First-principles data

At the DFT-LDA level, Cr3Si-type triniobium aluminide (+1% [110] uniaxial strain) (remark: doubtful: the cells may differ in a second way, such as a distortion that only some of them made, so their differences needn't come from the stated change) shows a D(E) averaged from about 0.2 eV below to about 0.2 eV above E_F of 1.442 states/eV per atom.
According to DFT-LDA, trigonal BaSrHgSb₂ (space group P3m1) (remark: doubtful) has a D(E) averaged from about 0.2 eV below to about 0.2 eV above E_F of 0.081 states/eV per atom.
At the r2SCAN meta-GGA level, orthorhombic TiMo (space group Cmmm) shows a D(E) averaged from about 0.2 eV below to about 0.2 eV above E_F of 1.023 states/eV per atom.
At the LDA (VWN) level, cubic Rh₂Bi (space group Fm3̄m) shows a D(E) averaged from about 0.2 eV below to about 0.2 eV above E_F of 0.487 states/eV per atom and a mean Fermi velocity ⟨v_F⟩ of 6.117 10⁵ m/s.
At the DFT (PBE) level, rhombohedral NiFe (space group R3̄m) (+1.5% biaxial strain parallel to (0001), zero out-of-plane strain) shows a D(E) averaged from about 0.2 eV below to about 0.2 eV above E_F of 0.983 states/eV per atom, a mean Fermi velocity ⟨v_F⟩ of 3.284 10⁵ m/s, a spin polarization P close to the Fermi level of -65.98 %, a highest spin moment of any atom of 2.621 μB and a ⟨σ_∥⟩ (tension positive) of 5.791 GPa. Experimentally, unstrained Fe0.5Ni0.5 (alloy, Fm-3m) has an ordered moment of 2.54 μB (single crystal, for Fe, 300 K, disordered, neutron scattering).
According to DFT (PBE), trigonal Na₂ZnGeO₄ (space group P3̄m1) has a D(E) averaged from about 0.2 eV below to about 0.2 eV above E_F of 0.633 states/eV per atom.
According to DFT (PBE), MnFeCoNi (space group P2/m) has a D(E) averaged from about 0.2 eV below to about 0.2 eV above E_F of 1.540 states/eV per atom, a mean Fermi velocity ⟨v_F⟩ of 2.150 10⁵ m/s, a spin polarization P close to the Fermi level of 9.12 % and a highest spin moment of any atom of 2.092 μB.
At the AM05 level, monoclinic NiPdSi₂ (space group P2₁) shows a D(E) averaged from about 0.2 eV below to about 0.2 eV above E_F of 0.295 states/eV per atom.
At the DFT (PBEsol) level, rock-salt titanium mononitride shows a D(E) averaged from about 0.2 eV below to about 0.2 eV above E_F of 0.401 states/eV per atom, a mean Fermi velocity ⟨v_F⟩ of 7.371 10⁵ m/s, a G_H of 200.1 GPa, a Young's modulus (Voigt–Reuss–Hill average) of 491.7 GPa, an elastic constant C11 of 642.1 GPa and an elastic constant C12 of 131.6 GPa. Experimentally, it has a shear modulus of 173 GPa (Brillouin scattering), a Young's modulus of 450 GPa (298 K), a C11 of 625 GPa (cubic) and a C12 of 165 GPa (cubic).
At the DFT (PBE) level, VTaO4 (space group Cmmm) (-1% biaxial strain in the (100) plane) shows a D(E) averaged from about 0.2 eV below to about 0.2 eV above E_F of 0.491 states/eV per atom, a spin polarization P close to the Fermi level of 90.74 %, a highest spin moment of any atom of 1.723 μB, a strain energy of 3.608 meV per atom and a ⟨σ_∥⟩ (tension positive) of -5.013 GPa.
According to revTPSS, rhombohedral SnBiSbSe₄ (space group R3m) (+2% [0001] uniaxial strain, lateral dimensions fixed) has a D(E) averaged from about 0.2 eV below to about 0.2 eV above E_F of 0.419 states/eV per atom.
According to DFT (PBE), MnFePtNi (space group Pmmm) (+0.8% uniaxial strain along [100]) has a D(E) averaged from about 0.2 eV below to about 0.2 eV above E_F of 1.100 states/eV per atom, a spin polarization P close to the Fermi level of -39.23 %, a highest spin moment of any atom of 3.324 μB, a strain energy of 0.371 meV per atom and an axial stress under uniaxial loading (tensile positive) of 1.119 GPa.
According to DFT-LDA, orthorhombic Sn₄CGe₃ (space group Amm2) has a D(E) averaged from about 0.2 eV below to about 0.2 eV above E_F of 0.126 states/eV per atom.
According to r2SCAN meta-GGA, monoclinic W₇Ta (space group C2/m) has a D(E) averaged from about 0.2 eV below to about 0.2 eV above E_F of 0.351 states/eV per atom.
According to PBE+D3(BJ), trigonal zirconium ditelluride (space group P3̄m1) (biaxial ε_∥ = -1%, (0001) plane) has a D(E) averaged from about 0.2 eV below to about 0.2 eV above E_F of 0.349 states/eV per atom, a mean Fermi velocity ⟨v_F⟩ of 5.678 10⁵ m/s, a strain energy of 1.795 meV per atom and a ⟨σ_∥⟩ (tension positive) of -0.898 GPa.
At the DFT (PBE) level, cubic tantalum monocarbide (at a pressure of 10 GPa) shows a D(E) averaged from about 0.2 eV below to about 0.2 eV above E_F of 0.311 states/eV per atom, a mean Fermi velocity ⟨v_F⟩ of 9.700 10⁵ m/s, a ħω_p (directional average) of 8.357 eV and a directionally averaged resistivity–mean free path product of 6.913 10⁻¹⁶ Ω m². Experimentally, TaC (Fm-3m) at ambient pressure has a plasma energy of 7.9 eV (fit to optical phase data).
According to DFT (PBEsol), Ni3Sn-type La3Al (space group P63/mmc) has a D(E) averaged from about 0.2 eV below to about 0.2 eV above E_F of 1.218 states/eV per atom.
According to DFT-LDA, tetragonal RuCoAl₂ (space group P4/mmm) has a D(E) averaged from about 0.2 eV below to about 0.2 eV above E_F of 0.607 states/eV per atom and a mean Fermi velocity ⟨v_F⟩ of 3.735 10⁵ m/s.
At the r2SCAN meta-GGA level, orthorhombic TiHf₂NbSi₄ (space group Pmmm) shows a D(E) averaged from about 0.2 eV below to about 0.2 eV above E_F of 0.482 states/eV per atom.
According to DFT (PBEsol), cubic Ba₂TiRuO₆ (space group Fm3̄m) has a D(E) averaged from about 0.2 eV below to about 0.2 eV above E_F of 0.307 states/eV per atom, a spin polarization P close to the Fermi level of -55.55 % and a highest spin moment of any atom of 1.219 μB.
At the DFT (PBEsol) level, tetragonal AlCu (space group P4/mmm) (-2.25% [110] uniaxial strain) shows a D(E) averaged from about 0.2 eV below to about 0.2 eV above E_F of 0.345 states/eV per atom, a mean Fermi velocity ⟨v_F⟩ of 9.211 10⁵ m/s and an axial stress under uniaxial loading (tensile positive) of -2.556 GPa.
According to rev-vdW-DF2, orthorhombic Ti₂FeAlO₆ (space group Pmm2) has a D(E) averaged from about 0.2 eV below to about 0.2 eV above E_F of 0.543 states/eV per atom and a spin polarization P close to the Fermi level of 15.87 %.
At the DFT (PBE) level, rhombohedral Cd₂SeTe (space group R3̄m) shows a D(E) averaged from about 0.2 eV below to about 0.2 eV above E_F of 0.311 states/eV per atom and a mean Fermi velocity ⟨v_F⟩ of 4.519 10⁵ m/s.
At the DFT (PBE) level, rock-salt vanadium mononitride (space group Fm3̄m) shows a D(E) averaged from about 0.2 eV below to about 0.2 eV above E_F of 0.874 states/eV per atom.
According to r2SCAN+D4, A7 antimony (biaxial ε_∥ = +1.5%, (112̄0) plane) (remark: doubtful: the k-mesh, or the interpolation on it, may be too coarse) has a D(E) averaged from about 0.2 eV below to about 0.2 eV above E_F of 0.067 states/eV per atom.
According to r2SCAN+rVV10, cubic Hg₂AuBi (space group F4̄3m) (at a pressure of 3 GPa) has a D(E) averaged from about 0.2 eV below to about 0.2 eV above E_F of 0.483 states/eV per atom and a mean Fermi velocity ⟨v_F⟩ of 8.432 10⁵ m/s.
According to DFT (PBE), TaMo (space group Cmmm) (+3.6% shear strain between [100] and [010]) has a D(E) averaged from about 0.2 eV below to about 0.2 eV above E_F of 0.718 states/eV per atom, a mean Fermi velocity ⟨v_F⟩ of 6.548 10⁵ m/s, a strain energy of 3.344 meV per atom and a shearing stress of 1.907 GPa.
At the TPSS level, tetragonal Sn₂PbSi (space group P4̄m2) (remark: doubtful) shows a D(E) averaged from about 0.2 eV below to about 0.2 eV above E_F of 0.130 states/eV per atom.
At the r2SCAN meta-GGA level, tetragonal Ba₂TiTaO₆ (space group P4/mmm) (-3% biaxial strain parallel to (001), zero out-of-plane strain) shows a D(E) averaged from about 0.2 eV below to about 0.2 eV above E_F of 0.196 states/eV per atom.
According to SCAN, cubic niobium stannide (space group Pm3̄n) (lattice parameters set to Nb₃Ge values) has a D(E) averaged from about 0.2 eV below to about 0.2 eV above E_F of 1.279 states/eV per atom.
According to rev-vdW-DF2, tetragonal BFO (remark: not the ground state) has a D(E) averaged from about 0.2 eV below to about 0.2 eV above E_F of 0.317 states/eV per atom, a spin polarization P close to the Fermi level of -30.69 % and a highest spin moment of any atom of 3.747 μB. As measured, BiFeO3 (R3c) has an ordered moment of 3.8 μB (for Fe, approximate).
According to SCAN, Mo3Zr2N5 (space group R-3m) has a D(E) averaged from about 0.2 eV below to about 0.2 eV above E_F of 0.497 states/eV per atom.